DFT results

1. BaLaTe₂ [R3̄m]: vdW-DF-cx formation enthalpy -1.73 eV atom⁻¹
2. ordered CdSe₀.₆Te₀.₄ [Imm2], (010)-plane biaxial strain: +1.6%, cell clamped out of plane: PBEsol+D3(BJ) calculated lowest direct band-gap energy E_dir 0.320 eV; vs experimental value: CdSe0.6Te0.4 (hexagonal, P63mc): band gap = 1.55 eV (film, optical absorption)